Measurements on Bi2Ga4O9 (Pbam) find a bulk modulus of 102 GPa (synchrotron powder XRD in diamond anvil cell). RPBE gives Bi2Ga4O9 in Pbam a compression modulus of 78 GPa.

Experimentally, Cd2SiO4 (Fddd) has a bulk modulus of 119.5 GPa (by diffraction, on a single crystal). vdW-DF-cx predicts that Cd2SiO4 in Fddd has a compression modulus of 124 GPa.

Experimentally, SnO2 (P42/mnm) has a bulk modulus of 212.3 GPa (adiabatic). r²SCAN+D4 predicts that rutile stannic oxide has a compression modulus of 211 GPa.

Experimentally, CuMnO2 (C2/m) has a bulk modulus of 116 GPa (monoclinic distorted delafossite, powder, synchrotron XRD in diamond anvil cell). optB88-vdW gives crednerite CuMnO₂ a compression modulus of 120 GPa.